First-principles data

| Formula | Symmetry | Case | Method | Remark | Volume [Å³ per atom] | lab value |
|---|---|---|---|---|---|---|
| MnNi₈Pt₂Pd | Amm2 | - | PBEsol | - | 11.8 | - |
| Ti₃S₄SeTe | P3m1 | pressure: 8 GPa | LDA | - | 17.0 | - |
| MgSc₂Fe | P4/mmm | (001) in-plane biaxial strain of -2% | PBEsol | - | 18.6 | - |
| PdNi₃GeSi₃ | R3 | uniaxial [11-20] strain of +1% | r²SCAN | - | 12.4 | - |
| Hf₂GeSiO₈ | I-4 | - | r²SCAN | - | 9.9 | - |
| TaNi | Pm-3m | - | HSE06 | - | 14.2 | - |
| RuCu | Pm-3m | - | MS-B86bl | - | 12.5 | - |
| NaCl-type erbium phosphide | - | (110) in-plane biaxial strain of +3.6% | PBEsol | not the ground state | 22.4 | - |
| C₂H₆Hg | P2₁/c | pressure: 0.5 GPa | rVV10 | - | 10.2 | - |
| Zr₄Pd₅In | P4/mmm | uniaxial [110] strain of +1% | HSE06 | - | 18.6 | - |
| CF₂OS | P2₁/c | (010) in-plane biaxial strain of -2.25% | rVV10 | - | 14.7 | - |
| Ba₂Cu₂BiAs | P-6m2 | - | r²SCAN | - | 28.0 | - |
| AuCu₈ | I4/mmm | - | PBEsol | - | 12.0 | - |
| naphthalene (C₁₀H₈) | - | - | PBEsol+D3(BJ) | - | 8.8 | volume 9.50 Å³/atom (80 K, diffraction) |
| Y3Zn2Ga | P-3m1 | +2.4% biaxial strain in the (0001) plane | r²SCAN | - | 23.6 | - |
| C₁₄H₁₀Br₄FeS₉ | P-1 | pressure: 4 GPa | HSE06+D3(BJ) | - | 13.0 | C14H10Br4FeS9 (P-1) at ambient pressure: volume 16.32 Å³/atom (296 K, diffraction) |